alpha-NiS (P63/mmc), +2% uniaxial strain along [1-100]
functional: DFT-PBEsol
cell parameter a: 3.446 angstrom
c-axis lattice parameter: 5.063 angstrom
density: 5.888 g cm⁻³
mean nearest-neighbour distance: 2.331 angstrom
shortest bond length from S to its first coordination sphere: 2.331 angstrom
maximum first-shell S–neighbour separation r_max: 2.371 angstrom
experiment: unstrained NiS (NiAs type, P63/mmc): density 5.5 g/cm³; unstrained NiS (β, B8, P63/mmc): a = 3.42, c = 5.3 Å

CsCl-type RuAl, -1.2% [001] uniaxial strain
functional: LDA+SOC
density of states N(E) averaged over approximately EF ± 0.2 eV: 0.788 states/eV per atom
mean carrier speed at the Fermi energy: 5.484 10⁵ m/s

Ga5AlN6 (Cm), -1.2% biaxial strain in the (001) plane
functional: GFN1-xTB (tight binding)
strain energy: 2.043 meV per atom
half-trace of the in-plane stress tensor (compression negative): -2.143 GPa

SiO2 (Fddd, orthorhombic)
functional: SevenNet-0 (machine-learned potential)
cell volume per atom: 14 Å3/atom
experiment: SiO2 (P3121): volume 12.62 Å³/atom (diffraction)

Sr3HfSn2O9 (P4/mmm, tetragonal)
functional: DFT-PBE
cell volume per atom: 14 Å3/atom

AgAuCrO4 (Pnma, orthorhombic)
functional: PBE+U
magnetic moment per atom: 0.0 μB/atom

TiSiO4 (F-43m, cubic)
functional: LAK
calculated band-gap energy: 4.8 eV

KScTi2O6 (I-42m, tetragonal)
functional: DFT (LDA)
calculated lowest direct band-gap energy E_dir: 2.030 eV

InScN2 (Pna21)
functional: PET-OMAD-S (machine-learned potential)
formation energy: -0.9 eV atom⁻¹

TiPtS2Se2 (P3m1, trigonal)
functional: DFT-PBE
density of states N(E) averaged over approximately EF ± 0.2 eV: 0.342 states/eV per atom

Fe4N (Pm-3m), +1% uniaxial strain along [001]
functional: DFT-PBEsol
remark: doubtful
mean nearest-neighbour distance: 2.003 angstrom
shortest bond length from Fe to its first coordination sphere: 1.845 angstrom
maximum first-shell Fe–neighbour separation r_max: 2.626 angstrom

AuCuNiSn (Pmn21), +1% uniaxial strain along [001]
functional: DFT-PBE
cell volume per atom: 16 Å3/atom

tetragonal perovskite BaTiO3, uniaxially strained by -3% along [001], zero transverse strain
functional: DFT-PBE
strain energy: 4.178 meV per atom
tension-positive uniaxial stress: -3.218 GPa

Ge2SbGaTe5 (P3m1), P3m1 order with 40% unlike pairs
functional: PET-OMat-S (machine-learned potential)
remark: doubtful: it includes the strain energy of another functional's geometry
energy difference ΔE with respect to the P3m1 arrangement having 20% dissimilar-atom pairs: -3.668 meV per atom

GaAlSb2 (R3m), -1% biaxial strain in the (0001) plane
functional: DFT-PBEsol
remark: without LO-TO splitting
highest-frequency Γ mode without LO–TO splitting: 320 1/cm

PtNi3SiGe3 (Pm), -3% biaxial strain in the (001) plane
functional: SCAN
calculated band-gap energy: 0.0 eV